Simulation summary

compound & space group & case & theory & remark & result & experiment \\
\hline
monoclinic calcium pentafluoroaluminate & Cm & - & PBE & - & volume 14 Å³ per atom & CaAlF5 (C2/c): volume 13.09 Å³/atom (diffraction) \\
1144-type KCaFe$_{4}$As$_{4}$ & - & - & r2SCAN & - & formation energy -0.5 eV per atom & - \\
hexagonal Na$_{6}$CdSe$_{4}$ & P6$_{3}$mc & - & HSEsol & - & volume 25 Å³ per atom & - \\
Ca2FeO3Br & P4/nmm & - & r2SCAN+U+rVV10 & - & largest atomic moment 3.76 μB; magnetisation 0.00 T; lead of parallel spins over the best other order -224 meV per magnetic atom & - \\
Sm3Pd3Sb4 & I-43d & - & r2SCAN & - & density 8.72 g/cm³; states at Fermi level 0.703 per eV per atom & - \\
monoclinic CaZnSi$_{2}$P$_{4}$ & Pc & - & HSE06 & - & calculated least direct gap 1.98 eV & - \\
monoclinic MgFeVO$_{5}$ & C2/c & - & r2SCAN & - & density 3.64 g/cm³; energy above competing phases 58 meV/atom; cohesive energy 5.54 eV/atom & - \\
hexagonal Mn$_{4}$PbSb$_{3}$ & P6$_{3}$/mmc & - & r2SCAN & - & largest atomic moment 3.98 μB; magnetisation 0.98 T; size of the spin polarisation at Fermi level 30 %; lead of parallel spins over the best other order 88 meV per magnetic atom & - \\
tetragonal indium antimonate & I4$_{1}$md & - & r2SCAN & - & volume 12 Å³ per atom & - \\
filled skutterudite NaFe$_{4}$Sb$_{12}$ & - & - & r2SCAN & - & volume 23 Å³ per atom & - \\
NaSiB3 & R-3m & - & r2SCAN & - & net magnetic moment 0.0 μB per atom & - \\
LiCo3Fe2O8 & R-3m & - & r2SCAN+U & - & density 5.33 g/cm³ & - \\
rhombohedral La$_{2}$MnRuO$_{6}$ & R$\bar{3}$ & - & r2SCAN+U & - & net magnetic moment 0.3 μB per atom & - \\
monoclinic CoFe$_{2}$F$_{6}$ & C2/m & - & r2SCAN+U & - & volume 12 Å³ per atom & - \\
YScSeS & R3m & - & PBE & - & density 4.87 g/cm³; energy above competing phases 1 meV/atom; cohesive energy 5.33 eV/atom; states at Fermi level 0.43 per eV per atom & - \\
CeMg2Si2-type BaPd$_{2}$As$_{2}$ & - & - & r2SCAN & - & net magnetic moment 0.0 μB per atom & - \\
orthorhombic ScVW$_{2}$B$_{6}$ & Amm2 & - & r2SCAN & - & shear modulus 231.8 GPa; Young's modulus 549 GPa & - \\
orthorhombic Rb$_{2}$Ba(O$_{2}$)$_{2}$ & Ibam & - & HSE06 & - & calculated least direct gap 4.49 eV & - \\
hexagonal CsTc$_{3}$Te$_{3}$ & P6$_{3}$/m & - & PBEsol & the magnetic order is undecided & largest atomic moment 0.52 μB; magnetisation 0.11 T; size of the spin polarisation at Fermi level 33 %; lead of parallel spins over the best other order 0.0 meV per magnetic atom & - \\
phenakite-type FLiBe & - & - & HSE06 & - & net magnetic moment 0.0 μB per atom & - \\
rhombohedral NiMnF$_{6}$ & R$\bar{3}$ & - & r2SCAN & - & lead of parallel spins with both orders on one structure 4.4 meV per magnetic atom; change of the lead of parallel spins for each 1% more volume 1.34 meV per magnetic atom; excess volume of parallel spins over the opposed order 1.26 %; size of the moments with parallel spins over that in the opposed order 1.01; size of the change in the lead of parallel spins for 1% more volume 1.34 meV per magnetic atom; size of the change of volume that would bring the two orders level 0.7 % & - \\
cubic IrPS & P2$_{1}$3 & - & HSE06 & - & calculated least direct gap 3.18 eV & - \\
NaAlO2 & P63/mmc & - & r2SCAN & - & net magnetic moment 0.0 μB per atom & - \\
orthorhombic CsMnF$_{4}$ & Pbam & - & r2SCAN+U+rVV10 & the magnetic order is undecided & net magnetic moment 0.7 μB per atom & - \\
tetragonal Ir$_{2}$Cu$_{5}$Al$_{8}$ & P4/mmm & - & r2SCAN & - & net magnetic moment 0.0 μB per atom & - \\
triclinic LiMnVO$_{4}$F & P$\bar{1}$ & element: Li & r2SCAN+U & - & energy above rivals once emptied of Li 70 meV per atom & - \\
GeAs2Te4 & R-3m & - & r2SCAN+rVV10 & - & volume 28 Å³ per atom & - \\
Ba2ReTcO6 & P4/mmm & - & r2SCAN & - & largest atomic moment 1.47 μB; magnetisation 0.00 T & - \\
monoclinic SrCaHf$_{2}$O$_{6}$ & P2$_{1}$/m & - & r2SCAN & - & calculated band gap 4.8 eV & - \\
orthorhombic CsCu$_{2}$Cl$_{3}$ & Cmcm & - & HSEsol & - & volume 26 Å³ per atom & volume 26.32 Å³/atom (diffraction) \\
YbB2 & P6/mmm & - & r2SCAN & - & largest atomic moment 0.39 μB; magnetisation 0.00 T; size of the spin polarisation at Fermi level 0.0 %; lead of parallel spins over the best other order -1 meV per magnetic atom & - \\
enargite-type copper thiophosphate & - & - & r2SCAN+rVV10 & - & formation energy -0.4 eV per atom & - \\